Simulation summary

1. MgZnPI (space group P3m1), (11-20) surface, 6.4 Å thick: HSE06 calculated E_g^dir 2.499 eV
2. CrSn2 (space group P6422): PBEsol volume per atom 19.7 Å3/atom [observed: CrSn2 (Fddd): volume = 19.60 Å³/atom (diffraction)]
3. stishovite (silicon dioxide), (110) surface, 8.9 Å thick: LDA (remark: doubtful: it includes the strain energy of another functional's geometry) surface energy γ 1.94 J m-2 [observed: SiO2 (amorphous): mean surface energy = 0.259 J/m² (296 K, surface enthalpy, dried precipitated silica gel, heat of solution calorimetry)]
4. 2H-tin(IV) sulfide (space group P-3m1), two-dimensional structure, number of layers: 2: r2SCAN+D3(BJ) ionization energy 7.05 eV [observed: SnS2 (P-3m1): ionisation energy = 6.44 eV (single crystal, 300 K, slight surface contamination, possible band bending, XPS)]
5. Bi2Se (space group P-3m1), neutral Vac_Bi center (site 2 of 4), selenium-rich, 36 atoms/cell: revTPSS (remark: doubtful: it includes the strain energy of another functional's geometry) ΔE_f 1.22 eV
6. CoNiGeSi (space group P21/m), (001) surface, 5.9 Å thick: PBE (remark: doubtful: it includes the strain energy of another functional's geometry) surface energy γ 1.62 J m-2
7. TlBiSSe (space group C2/m): PBE minimum nearest-neighbour distance 2.860 Å
8. Mg2AsI (space group P3m1), ε_biaxial = -0.75%, strain plane (0001) in the ordered-cell basis: HSE03 calculated widest gap in the density of states around E_F 1.393 eV, calculated occupied-unoccupied gap 1.393 eV
9. Zr4Ni3PdSn4 (space group P-43m): PBE (remark: doubtful: the gap is so narrow that the bands may be inverted) hole conductivity effective mass (directional harmonic mean) 0.549 m₀
10. NaTa2O6 (space group Fd-3m): r2SCAN N(E) within ~0.4 eV of E_F 0.536 states/eV per atom
11. Ag5In3 (space group P-3m1), (11-20) surface, 6.2 Å film: LDA workfunction 4.22 eV
12. TiNiSi2, (100)-oriented film, roughly 8 angstroms thick, using the ordered phase's crystallographic axes, outermost titanium atoms replaced by hafnium: PBE N(E) within ~0.2 eV of E_F 0.373 states/eV per atom